| formula | space group | system | method | result | expt. |
|---|---|---|---|---|---|
| IrAgCu$_{2}$ | P4/mmm, No. 123 | under 10 GPa | r²SCAN | unit-cell parameter a 2.695 Å; c-axis lattice parameter 7.150 Å; calculated density 13.66 g cm⁻³; average nearest-neighbour interatomic distance 2.591 Å; shortest bond length from Cu to its first coordination sphere 2.570 Å; maximum first-shell bond length around copper 2.695 Å | - |
| Ba2STe | R-3m | - | r²SCAN | unit-cell parameter a 4.751 Å; c-axis lattice parameter 23.45 Å; calculated density 4.720 g cm⁻³; average nearest-neighbour interatomic distance 3.319 Å | - |
| Cu2InAlS4 | I-42m | -1.5% uniaxial strain along [001] | HSE | unit-cell parameter a 5.455 Å; c-axis lattice parameter 10.71 Å; calculated density 4.141 g cm⁻³; average nearest-neighbour interatomic distance 2.309 Å; shortest bond length from S to its first coordination sphere 2.267 Å; maximum first-shell bond length around sulfur 2.479 Å | - |
| Ti3NbAl4 | Pm | - | r²SCAN | unit-cell parameter a 5.210 Å; b-axis lattice constant 4.560 Å; c-axis lattice parameter 5.461 Å; calculated density 4.408 g cm⁻³; average nearest-neighbour interatomic distance 2.723 Å; lattice parameter β (conventional cell) 90.21 deg | - |
| HfSnS$_{4}$ | P3m1, No. 156 | (0001) biaxial strain, ε = -1.5% | r2SCAN+D3(BJ) | unit-cell parameter a 3.585 Å; c-axis lattice parameter 11.98 Å; calculated density 5.298 g cm⁻³; average nearest-neighbour interatomic distance 2.537 Å; shortest bond length from S to its first coordination sphere 2.526 Å; maximum first-shell bond length around sulfur 2.549 Å | - |
| Na$_{3}$AgO$_{2}$ | Ibam, No. 72 | - | r²SCAN | unit-cell parameter a 5.432 Å; b-axis lattice constant 10.84 Å; c-axis lattice parameter 5.882 Å; calculated density 4.004 g cm⁻³; average nearest-neighbour interatomic distance 2.230 Å | a = 5.46, b = 10.9, c = 5.92 Å (diffraction, on the paper's own axes) |
| InGa$_{3}$As$_{2}$SbP | Pm, No. 6 | - | r²SCAN | unit-cell parameter a 7.164 Å; b-axis lattice constant 4.129 Å; c-axis lattice parameter 7.185 Å; calculated density 5.193 g cm⁻³; average nearest-neighbour interatomic distance 2.468 Å; lattice parameter β (conventional cell) 109.5 deg | - |
| Ba$_{2}$Ga$_{2}$TaNbO$_{10}$ | P$\bar{1}$, No. 2 | (001) biaxial strain, ε = +2.4% | r²SCAN | unit-cell parameter a 5.967 Å; b-axis lattice constant 6.076 Å; c-axis lattice parameter 7.529 Å; calculated density 5.967 g cm⁻³; average nearest-neighbour interatomic distance 1.988 Å; shortest bond length from Nb to its first coordination sphere 1.957 Å | - |
| LaYS$_{3}$ | Cmcm, No. 63 | - | r²SCAN | unit-cell parameter a 3.964 Å; b-axis lattice constant 12.86 Å; c-axis lattice parameter 9.640 Å; calculated density 4.380 g cm⁻³; average nearest-neighbour interatomic distance 2.737 Å | - |
| TiMoSSe$_{3}$ | P3m1, No. 156 | - | r2SCAN+D3(BJ) | unit-cell parameter a 3.351 Å; c-axis lattice parameter 12.65 Å; calculated density 5.573 g cm⁻³; average nearest-neighbour interatomic distance 2.497 Å; shortest bond length from Se to its first coordination sphere 2.534 Å; maximum first-shell bond length around selenium 2.561 Å | - |
| NaLaTe$_{2}$ | R$\bar{3}$m, No. 166 | - | r²SCAN | unit-cell parameter a 4.639 Å; c-axis lattice parameter 22.41 Å; calculated density 4.973 g cm⁻³; average nearest-neighbour interatomic distance 3.252 Å | - |
| Al$_{4}$CN$_{2}$O | I$\bar{4}$2m, No. 121 | - | r²SCAN | unit-cell parameter a 4.387 Å; c-axis lattice parameter 8.954 Å; calculated density 3.159 g cm⁻³; average nearest-neighbour interatomic distance 1.906 Å; shortest bond length from O to its first coordination sphere 1.956 Å; maximum first-shell bond length around oxygen 1.956 Å | - |
| NiBaO3 | #186 | - | GGA-PBEsol | unit-cell parameter a 5.587 Å; c-axis lattice parameter 4.792 Å; calculated density 6.256 g cm⁻³; average nearest-neighbour interatomic distance 2.054 Å; shortest bond length from Ba to its first coordination sphere 2.805 Å; maximum first-shell bond length around barium 3.507 Å | a = 5.631, c = 4.808 Å (diffraction) |
| C40 CrSi$_{2}$ | P6$_{2}$22, No. 180 | uniaxially strained by -2.4% along [0001] | r²SCAN | unit-cell parameter a 4.390 Å; c-axis lattice parameter 6.165 Å; calculated density 5.236 g cm⁻³; average nearest-neighbour interatomic distance 2.414 Å; shortest bond length from Cr to its first coordination sphere 2.415 Å; maximum first-shell bond length around chromium 2.537 Å | unstrained CrSi2 (C40, P6222): density = 4910 kg/m³; unstrained CrSi2 (hexagonal, P6222): a = 4.431, c = 6.371 Å |
| GaPSiS | P3m1 | - | r2SCAN+D3(BJ) | unit-cell parameter a 3.549 Å; c-axis lattice parameter 7.712 Å; calculated density 3.175 g cm⁻³; average nearest-neighbour interatomic distance 2.292 Å | - |
| RbZnInBr$_{6}$ | P312, No. 149 | - | r²SCAN | unit-cell parameter a 6.855 Å; c-axis lattice parameter 7.769 Å; calculated density 3.914 g cm⁻³; average nearest-neighbour interatomic distance 2.726 Å | - |
| AuAgIn$_{2}$O$_{4}$ | P$\bar{6}$m2, No. 187 | under 4 GPa | r²SCAN | unit-cell parameter a 3.258 Å; c-axis lattice parameter 12.47 Å; calculated density 8.672 g cm⁻³; average nearest-neighbour interatomic distance 2.079 Å; average distance from the Ag site to its 2 nearest neighbors 2.065 Å | - |
| AlB$_{3}$As$_{4}$ | R3m, No. 160 | - | r²SCAN | unit-cell parameter a 3.525 Å; c-axis lattice parameter 35.33 Å; calculated density 4.707 g cm⁻³; average nearest-neighbour interatomic distance 2.111 Å; shortest bond length from As to its first coordination sphere 2.072 Å; maximum first-shell bond length around arsenic 2.307 Å | - |
| Ti$_{2}$AgAl$_{3}$ | Cmmm, No. 65 | (010) biaxial strain, ε = +0.75% | r²SCAN | unit-cell parameter a 3.983 Å; b-axis lattice constant 12.34 Å; c-axis lattice parameter 3.951 Å; calculated density 4.865 g cm⁻³; average nearest-neighbour interatomic distance 2.804 Å; shortest bond length from Ag to its first coordination sphere 2.805 Å | - |
| perovskite LaLuO$_{3}$ | - | - | HSE | unit-cell parameter a 6.010 Å; b-axis lattice constant 8.399 Å; c-axis lattice parameter 5.812 Å; calculated density 8.191 g cm⁻³; average nearest-neighbour interatomic distance 2.242 Å | - |
| CoPt$_{3}$Al$_{4}$ | R3, No. 146 | under 1.5 GPa | r²SCAN | unit-cell parameter a 6.801 Å; c-axis lattice parameter 8.278 Å; calculated density 11.30 g cm⁻³; average nearest-neighbour interatomic distance 2.484 Å; shortest bond length from Pt to its first coordination sphere 2.498 Å; maximum first-shell bond length around platinum 2.986 Å | - |
| L12 TiNi$_{3}$ | - | - | r²SCAN | unit-cell parameter a 3.572 Å; calculated density 8.161 g cm⁻³; average nearest-neighbour interatomic distance 2.526 Å | - |
| NiAs-type MgSe | P63/mmc | +1% biaxial strain in the (0001) plane | r²SCAN | unit-cell parameter a 3.879 Å; c-axis lattice parameter 6.381 Å; calculated density 4.125 g cm⁻³; average nearest-neighbour interatomic distance 2.750 Å; shortest bond length from Mg to its first coordination sphere 2.750 Å; maximum first-shell bond length around magnesium 2.750 Å | unstrained MgSe (rock salt, Fm-3m): density = 4.2 g/cm³ |
| BeZnTe$_{2}$ | R3m, No. 160 | (0001) biaxial strain, ε = +2.4% | r²SCAN | unit-cell parameter a 4.266 Å; c-axis lattice parameter 20.23 Å; calculated density 5.152 g cm⁻³; average nearest-neighbour interatomic distance 2.522 Å; shortest bond length from Te to its first coordination sphere 2.443 Å; maximum first-shell bond length around tellurium 2.639 Å | - |
| Zn6SeSTe4 | I222 | - | HSE | unit-cell parameter a 4.256 Å; b-axis lattice constant 7.111 Å; c-axis lattice parameter 18.88 Å; calculated density 5.891 g cm⁻³; average nearest-neighbour interatomic distance 2.564 Å; shortest bond length from S to its first coordination sphere 2.454 Å | - |
| Mg$_{2}$InPN$_{4}$ | Pmn2$_{1}$, No. 31 | - | r²SCAN | unit-cell parameter a 6.433 Å; b-axis lattice constant 5.662 Å; c-axis lattice parameter 5.231 Å; calculated density 4.365 g cm⁻³; average nearest-neighbour interatomic distance 1.813 Å | - |
| Ru$_{2}$NiAl$_{3}$ | Cmmm, No. 65 | - | r²SCAN | unit-cell parameter a 4.107 Å; b-axis lattice constant 12.36 Å; c-axis lattice parameter 3.022 Å; calculated density 7.399 g cm⁻³; average nearest-neighbour interatomic distance 2.523 Å | - |
| V3Pd2 | I4/mmm | - | r²SCAN | unit-cell parameter a 2.972 Å; c-axis lattice parameter 15.73 Å; calculated density 8.741 g cm⁻³; average nearest-neighbour interatomic distance 2.566 Å; average distance between V and its 14 nearest neighbours 2.757 Å | - |
| AlN | - | uniaxially strained by +0.5% along [0001] | r²SCAN | unit-cell parameter a 3.104 Å; c-axis lattice parameter 5.004 Å; calculated density 3.261 g cm⁻³; average nearest-neighbour interatomic distance 1.889 Å; shortest bond length from N to its first coordination sphere 1.889 Å; maximum first-shell bond length around nitrogen 1.904 Å | unstrained AlN (P63mc): density = 3.3 g/cm³ (ceramic, 99% purity); unstrained AlN (wurtzite, P63mc): a = 3.112, c = 4.981 Å |
| Li$_{4}$RaSb$_{2}$ | R$\bar{3}$m, No. 166 | (0001) biaxial strain, ε = -0.5% | HSE | unit-cell parameter a 4.765 Å; c-axis lattice parameter 26.93 Å; calculated density 4.677 g cm⁻³; average nearest-neighbour interatomic distance 2.916 Å; shortest bond length from Sb to its first coordination sphere 2.770 Å; maximum first-shell bond length around antimony 3.017 Å | - |
| Cs$_{3}$Au$_{2}$Br | Immm, No. 71 | under 2 GPa | r²SCAN | unit-cell parameter a 4.847 Å; b-axis lattice constant 6.965 Å; c-axis lattice parameter 15.02 Å; calculated density 5.713 g cm⁻³; average nearest-neighbour interatomic distance 3.479 Å; shortest bond length from Br to its first coordination sphere 3.482 Å | - |
| YZnGa$_{2}$ | P4/mmm, No. 123 | - | r²SCAN | unit-cell parameter a 4.243 Å; c-axis lattice parameter 4.175 Å; calculated density 6.490 g cm⁻³; average nearest-neighbour interatomic distance 2.976 Å | - |